Simulation summary

Ag2Cr3NbS8 in R-3m, spins parallel
functional: DFT (r2SCAN)
magnetization M: 0.64 μ_B/atom

Sr2Fe2OSe2F2 in I4/mmm, antiferromagnetic order between adjacent (101) planes
functional: BEEF-vdW
maximum local spin moment: 3.201 Bohr magnetons

CsNa2P in R-3m, on the lattice of CsNa2As
functional: DFT-PBEsol
theoretical E_gap: 0.24 eV

Zn3InAlSe6 in R3, under biaxial strain of +1.5% in the (0001) plane
functional: DFT-PBEsol
average electron effective mass: 0.13 m_e

Al4BN4As in R3m
functional: MACE-MPA-0 (machine-learned potential)
heat of formation: -0.83 eV atom⁻¹

InAl4As4Sb in I-4m2, at 2 GPa
functional: hybrid DFT (HSE06)
theoretical Eg (direct): 1.683 eV
median energy of optical transitions: 4.869 eV

In5Ga2ScN8 in P3m1
functional: DFT (r2SCAN)
theoretical Eg (direct): 0.661 eV

GeTi2C2Sn in I-4m2, lattice parameters set to GeSi2C2Sn values
functional: PBEsol+DMFT
theoretical E_gap: 0.00 eV

BaPbHfNbO6 in I-4m2
functional: DFT-PBEsol
remark: doubtful: the average over energy may be far from the value at the Fermi level itself, and can even change the other way
DOS within ~0.4 eV of EF: 0.307 states/eV per atom

Mn3GeSn2 in P6/mmm, NSP calculation
functional: PBEsol+SOC
DOS within ~0.4 eV of EF: 1.681 states/eV per atom

ZnCu7 in Fm-3m
functional: DFT-PBEsol
DOS within ~0.2 eV of EF: 0.306 states/eV per atom

alpha-germanium monoselenide in Pnma, [010] axis strained by +1.5%, remaining dimensions unchanged
functional: TM
theoretical Eg (direct): 1.068 eV
experiment: unstrained GeSe (Pnma): smallest direct gap 1.15 eV (single crystal, room-temperature absorption)